Calculated properties

Q: What does r2SCAN give for KCoHf2F11 in C2/m?
A: The maximum spin magnetic moment on a single atom is 2.800 μB.

In the lab, Li2CuO2 (Immm) shows an ordered moment of 0.963 μB (orthorhombic Immm, single crystal, for Cu, 2 K, single-crystal neutron diffraction).
Q: What does r2SCAN give for Li2CuO2 (dilithium cuprate) in Immm?
A: The maximum spin magnetic moment on a single atom is 0.641 μB.

Task: estimate the WC result for HgMnTe2 in Cm (on the lattice of CdMnTe2).
Answer: maximum spin magnetic moment on a single atom 3.987 μB

Task: estimate the PBE result for an isolated sheet of MnI2 (manganous iodide) (remark: not the ground state).
Answer: maximum spin magnetic moment on a single atom 4.647 μB

Q: What does r2SCAN give for Na2MnNiO3 in P212121?
A: The maximum spin magnetic moment on a single atom is 4.330 μB.

Task: estimate the PBE+U result for MgCoO2 in Pmn21.
Answer: maximum spin magnetic moment on a single atom 2.663 μB

Task: estimate the HSEsol result for Hf3Nb2Cr3N8 in Pm (+3% biaxial strain in the (100) plane).
Answer: maximum spin magnetic moment on a single atom 2.334 μB

Task: estimate the r2SCAN result for BaSrCrO4 in Pna2_1.
Answer: maximum spin magnetic moment on a single atom 1.830 μB

Q: What does AM05 give for CoNiO2 in P2/m (+0.8% biaxial strain in the (100) plane)?
A: The maximum spin magnetic moment on a single atom is 2.397 μB.

Task: estimate the PBEsol+U result for Cd2Mn3O8 in C2/m.
Answer: maximum spin magnetic moment on a single atom 2.923 μB

Q: What does r2SCAN give for Ca2Mn3O5 in Cmmm?
A: The maximum spin magnetic moment on a single atom is 3.990 μB.

Task: estimate the PBE+U result for Gd2Cu4Ge3Si in P4mm.
Answer: maximum spin magnetic moment on a single atom 6.910 μB

Task: estimate the PBE+U result for CuInF4 in Cmmm (+1.8% shear strain between [010] and [100]).
Answer: maximum spin magnetic moment on a single atom 0.132 μB

Task: estimate the PBEsol result for Na4Mn4PAs3 in Pmm2 (spins alternating (100) planes).
Answer: maximum spin magnetic moment on a single atom 3.164 μB and energy difference ΔE with respect to the ferromagnetically initialised state -159.2 meV per Mn atom

Task: estimate the PBE+U result for LaMnSO6 in C2/c.
Answer: maximum spin magnetic moment on a single atom 3.860 μB

Task: estimate the PBEsol result for ScBi2FeO6 in R3 (+1.5% uniaxial strain along [0001]) (remark: not the ground state).
Answer: maximum spin magnetic moment on a single atom 3.681 μB, elastic strain energy 1.061 meV per atom and uniaxial stress σ (positive in tension) 1.715 GPa

Q: What does r2SCAN give for RbFe2TaO6 in Imm2?
A: The maximum spin magnetic moment on a single atom is 3.980 μB.

Task: estimate the PBE result for K3MnPb4 in Pmmn.
Answer: maximum spin magnetic moment on a single atom 3.970 μB

Task: estimate the PBE+U result for RbGdZnF6 in P2_1/m.
Answer: maximum spin magnetic moment on a single atom 6.840 μB

Q: What does r2SCAN give for ilmenite-type ZnMnO3?
A: The maximum spin magnetic moment on a single atom is 2.920 μB.

Q: What does PBE give for Ti11Cr2In3 in Pmm2?
A: The maximum spin magnetic moment on a single atom is 2.040 μB.

Q: What does WC give for MnSe (manganese monoselenide) in I-4m2?
A: The maximum spin magnetic moment on a single atom is 4.070 μB.

Q: What does PBE give for Sc3RhCo2Sn3 in P-62m?
A: The maximum spin magnetic moment on a single atom is 0.570 μB.

Task: estimate the PBEsol result for EuMnCoAs2 in I-4m2 (-1.2% uniaxial strain along [110]).
Answer: maximum spin magnetic moment on a single atom 6.669 μB, elastic strain energy 1.339 meV per atom and uniaxial stress σ (positive in tension) -2.115 GPa